First-principles data

trigonal ordered CdS0.5Se0.5 in P3m1 by HSE06@PBE => calculated band gap 1.51 eV
monoclinic Zn5CdS3Se3 in Cm, biaxially strained by -1.5% in the (001) plane by PBE => hole mass (harmonic mean over directions) 0.343 m_e
cubic AlSb in F-43m, biaxially strained by +3% in the (111) plane by r2SCAN => volume 30.7 Å³ per atom [experimental value: unstrained AlSb (F-43m): volume 28.86 Å³/atom (diffraction)]
Ga5Al3Se8 in P3m1 by r2SCAN => hole mass (harmonic mean over directions) 0.382 m_e
trigonal ordered MoSe1.5Te0.5 in P3m1, P3m1 atomic arrangement with 6% mixed pairs by PBE+D3(BJ) => lattice constant a 3.331 Å, lattice constant c 12.96 Å, density 7.417 g/cm³, mean distance to the nearest neighbour 2.562 Å
rhombohedral BiKO2 in R-3m by PBEsol => shear modulus (Hill average) 39.79 GPa, Young's modulus (Hill average) 101.3 GPa, elastic constant C11 145.5 GPa, elastic constant C12 50.46 GPa, elastic constant C13 43.06 GPa
gamma-Ca2SiO4 in Pnma by r2SCAN => hole mass (harmonic mean over directions) 3.392 m_e
InGaZnO4 in R3m, +1% biaxial strain in the (0001) plane by PBE (remark: doubtful) => hole mass (harmonic mean over directions) 0.971 m_e
Ge2BiSbTeSe4 in Cm by HSE06@PBE => calculated smallest direct gap 0.427 eV
rhombohedral AlGaO3 in R32, applied [11-20]–[1-100] shear of +1.5% by PBEsol => energy relative to the unstrained cell 0.818 meV/atom, shear stress 1.901 GPa
Ba3SeTe2 in P-6m2, P-6m2 order with 19% unlike pairs by PET-OMat-S (machine-learned potential) => energy relative to the P-6m2 order with 38% unlike pairs -12.62 meV/atom
ScSe in Fm-3m, on the lattice of ScS by PET-OMat-S (machine-learned potential) => bulk modulus 145 GPa
monoclinic GeTi3O8 in P2/m by optB88-vdW => hole mass (harmonic mean over directions) 2.073 m_e
rhombohedral PdMn in R-3m by MACE-MPA-0 (machine-learned potential) (remark: not the ground state) => volume 15.4 Å³ per atom [experimental value: PdMn (P4/mmm): volume 14.84 Å³/atom (diffraction)]
trigonal NiPtFeMn in P3m1 by MACE-MPA-0 (machine-learned potential) => volume 12.6 Å³ per atom
trigonal CuAgCo in P3m1 by EAM (force field) => bulk modulus 134 GPa
VTe2, two-dimensional crystal by CHGNet 0.3.0 (machine-learned potential) => lowest optical phonon at the zone centre (negative if imaginary) 65.01 cm⁻¹
tetragonal AlIrRuTi in P4mm, ε_[110] = +1%, uniaxial by PBE (remark: without LO-TO splitting) => highest zone-center phonon frequency 396 cm⁻¹
SnHgBi4Te8, sheet by HSE06@PBE (remark: doubtful) => ionization potential 5.52 eV
tetragonal Ga2Zn in P4/mmm by LDA => volume 16.5 Å³ per atom
rhombohedral ordered Mg0.5Zn0.5O in R-3m by PET-OMAD-S (machine-learned potential) => volume 9.5 Å³ per atom
tetragonal Ni12FeMn3 in P4/mmm, biaxially strained by +3% in the (001) plane by PBEsol => density of states within about 0.4 eV of the Fermi level 0.956 states/eV per atom, spin polarisation near the Fermi level 1.86 %, largest spin moment on one atom 3.010 μB
Cu2ZnSnO4 in P4mm, at 1.5 GPa by PBE+D3(BJ)+U => density of states within about 0.2 eV of the Fermi level 0.272 states/eV per atom
rhombohedral Co3Ir in R-3m by r2SCAN => net magnetic moment 1.60 μB per atom